| Formula | Space group | Case | Method | Remark | Result | expt. |
|---|---|---|---|---|---|---|
| Hf3Mo2CrN6 | P3m1 | - | PBE | not the ground state | magnetization M 0.2 μB per atom | - |
| Y₂AuAgSb₄ | P4̄m2 | - | vdW-DF-cx+U | - | theoretical band gap 0.0 eV | - |
| Sc₃Si₂N₃O₄ | I4̄m2 | at a pressure of 5 GPa | r²SCAN | - | lattice parameter a 3.475 angstrom; lattice constant c 18.47 angstrom; mass density 4.424 g/cm^3; mean nearest-neighbour distance 1.903 angstrom; min. Sc–1NN distance 2.032 angstrom; longest Sc bond length in the first coordination shell 2.683 angstrom | - |
| TiAl2 | Cmmm | -1.5% biaxial strain in the (001) plane | PET-OMat-S (machine-learned potential) | - | cell volume per atom 16 Å3/atom | unstrained TiAl2 (Cmmm): volume 16.09 Å³/atom (diffraction) |
| CuMg₄P₃ | P6̄m2 | at a pressure of 1 GPa | PET-OMat-S (machine-learned potential) | - | cell volume per atom 19 Å3/atom | - |
| Ga4AlN5 | I-4 | - | HSE06@PBE | - | theoretical band gap 3.5 eV | Al0.2Ga0.8N (alloy, P63mc): optical gap 3.88 eV (film, n-type, on sapphire, from transmission cut-off near 320 nm, nominal composition, optical transmission) |
| ordered Si₀.₅Ge₀.₅ | P6₃/mmc | - | PBE | - | mean density of states in a window of roughly ±0.2 eV centred on EF 0.367 states/eV per atom; average Fermi velocity 11.36 10⁵ m/s; Hill shear modulus 26.96 GPa; E_Hill 71.76 GPa; energy relative to the P3̄m1 phase 337.2 meV per atom; Poisson's ratio νH in the Hill approximation 0.331 | - |
| ordered Ge₀.₅Si₀.₅O₂ | P4̄2₁m | +1.5% [001] uniaxial strain | PBEsol | - | lowest optical-branch frequency at the BZ center (negative for an imaginary mode) 190.3 1/cm; ⟨ε∞⟩ 3.942; isotropically averaged refractive index n(λ → ∞) 1.985; ne − no 0.079 | - |
| InGaAl₂N₄ | Cm | uniaxially strained by +4.5% along [001], zero transverse strain | PBE | - | mean nearest-neighbour distance 1.965 angstrom; min. Ga–1NN distance 1.940 angstrom; longest Ga bond length in the first coordination shell 2.120 angstrom | - |
| Ba₃P | P6₃/mcm | at a pressure of 2 GPa | r²SCAN | - | cell volume per atom 48 Å3/atom | - |
| trigonal elemental selenium | - | - | HSE06@PBE | - | theoretical band gap 1.5 eV | band gap 1.8 eV (hexagonal selenium, quoted experimental value) |
| ZrGeO₄ (zirconium orthogermanate) | P4̄m2 | - | MACE-MPA-0+D3(BJ) (machine-learned potential) | - | lowest optical-branch frequency at the BZ center (negative for an imaginary mode) -88.90 1/cm | - |